Simulation summary

According to r²SCAN, Na2Ga7Ge (P-4m2, no. 115) has a volume per atom of 20.0 Å3/atom.
At the optB86b-vdW level, N2S3O (Cc, no. 9) shows a volume per atom of 18.3 Å3/atom.
At the HSEsol level, Tl2SeBr4 (I4/mmm, no. 139) shows a volume per atom of 34.0 Å3/atom.
At the r²SCAN level, Tb2InGe2 (P4/mbm, no. 127) shows a volume per atom of 22.8 Å3/atom. Experimentally, it has a volume of 22.50 Å³/atom (120 K, diffraction).